First-principles data

According to DFT-PBE, Pb2GeSi5 in Cm, no. 8 (cell parameters taken from Sn2GeSi5) has a lowest zone-center optical phonon frequency (negative if imaginary) of 29.44 1/cm.
According to DFT-PBE, Mg4SeTe3 in P3m1, no. 156 (+1% equibiaxial strain in (0001)) has a lowest zone-center optical phonon frequency (negative if imaginary) of 32.09 1/cm, a mean electronic dielectric constant ε_∞ of 5.339 and an orientationally averaged refractive index in the long-wavelength limit of 2.311.
At the DFT-PBEsol level, In5PAs4 in I-4, no. 82 ((001) plane strained biaxially by +2%, remaining dimensions unchanged) shows a lowest zone-center optical phonon frequency (negative if imaginary) of 60.08 1/cm.
At the DFT (LDA) level, 1T-SnSe2 in P-3m1, no. 164 (uniaxial [1-100] strain of -2.25%) shows a lowest zone-center optical phonon frequency (negative if imaginary) of 126.9 1/cm.
According to RPBE, AuBiF4 (gold bismuth fluoride) in Cmmm, no. 65 (remark: doubtful: it relaxed to a cell whose proportions differ from the given one's by over 8%) has a lowest zone-center optical phonon frequency (negative if imaginary) of -113.0 1/cm.
At the EAM (force field) level, Fe3Co10Pd intermetallic in P3m1, no. 156 shows a lowest zone-center optical phonon frequency (negative if imaginary) of 27.24 1/cm.
According to DFT-PBE, SrO2 in I4/mmm has a lowest zone-center optical phonon frequency (negative if imaginary) of -37.47 1/cm.
According to PET-OMat-S (machine-learned potential), RuRhGa2 intermetallic in P4/mmm, no. 123 has a lowest zone-center optical phonon frequency (negative if imaginary) of 101.8 1/cm.
At the PET-OMAD-S (machine-learned potential) level, a nanosheet of C shows a lowest zone-center optical phonon frequency (negative if imaginary) of 874.6 1/cm.
According to SevenNet-l3i5 (machine-learned potential), Cu2InAlS4 (copper indium aluminum sulfide) in P-3m1, no. 164 has a lowest zone-center optical phonon frequency (negative if imaginary) of 17.75 1/cm.
At the MACE-MPA-0+D3(BJ) (machine-learned potential) level, Cd4HgSe5 in Cm shows a lowest zone-center optical phonon frequency (negative if imaginary) of 21.65 1/cm.
According to DFT-PBE, In2GaAlO6 (indium gallium aluminum oxide) in R3, no. 146 has a lowest zone-center optical phonon frequency (negative if imaginary) of 132.3 1/cm.
According to DFT-PBE, NaLiC2 (sodium lithium carbide) in Imm2, no. 44 has a lowest zone-center optical phonon frequency (negative if imaginary) of 169.6 1/cm.
At the DFT-PBEsol level, Cd2SnSe3 (cadmium tin selenide) in P-3m1, no. 164 shows a lowest zone-center optical phonon frequency (negative if imaginary) of 65.90 1/cm.
At the DFT-PBE level, L10 PtZn in P4/mmm shows a lowest zone-center optical phonon frequency (negative if imaginary) of 149.4 1/cm.
At the PET-OMAD-S (machine-learned potential) level, Cd6MgSeTe6 in Cm, no. 8 shows a lowest zone-center optical phonon frequency (negative if imaginary) of 28.26 1/cm.
According to SevenNet-0 (machine-learned potential), CaCuSi in P-62m has a lowest zone-center optical phonon frequency (negative if imaginary) of 82.54 1/cm.
According to DFT-r2SCAN, Cd8S5Se3 in P3m1, no. 156 has a lowest zone-center optical phonon frequency (negative if imaginary) of 18.05 1/cm.
At the DFT-PBEsol level, RbPbI3 (rubidium lead iodide) in Cmcm, no. 63 shows a lowest zone-center optical phonon frequency (negative if imaginary) of 19.33 1/cm, a mean electronic dielectric constant ε_∞ of 5.192 and an orientationally averaged refractive index in the long-wavelength limit of 2.279. Measurements on RbPbI3 (Pnma) find an electronic permittivity of 4.82 (film, refractive index from interference).
According to DFT-PBE, 2H-LiNbS2 (uniaxial [11-20] strain of -3.6%) has a lowest zone-center optical phonon frequency (negative if imaginary) of 56.07 1/cm.
According to DFT-PBE, wurtzite MgO in P63mc (+3% biaxial strain in the (11-20) plane) has a lowest zone-center optical phonon frequency (negative if imaginary) of 171.0 1/cm and a mean electronic dielectric constant ε_∞ of 3.060. Experiment gives unstrained MgO (NaCl type, Fm-3m) an electronic permittivity of 2.95 (infrared reflectivity oscillator fit).
At the PET-OMAD-S (machine-learned potential) level, Cd7SeTe6 in R-3m shows a lowest zone-center optical phonon frequency (negative if imaginary) of 15.32 1/cm.
According to PET-OMat-S (machine-learned potential), CoNi2Cu in P-6m2 has a lowest zone-center optical phonon frequency (negative if imaginary) of 87.27 1/cm.
According to PET-OMAD-S (machine-learned potential), Sn2NCl in R-3m has a lowest zone-center optical phonon frequency (negative if imaginary) of -45.93 1/cm.